K2NaInP2 (Ibam): theory against experiment

Volume
- calculated, r²SCAN+rVV10: 26.86 Å³/atom
- calculated, HSEsol: 26.7 Å³/atom
- calculated, r²SCAN: 27.37 Å³/atom
- calculated, PBE: 28.08 Å³/atom
- calculated, vdW-DF3-opt2: 26.81 Å³/atom
- calculated, HSE06: 27.47 Å³/atom
- experiment: 27.34 Å³/atom (diffraction)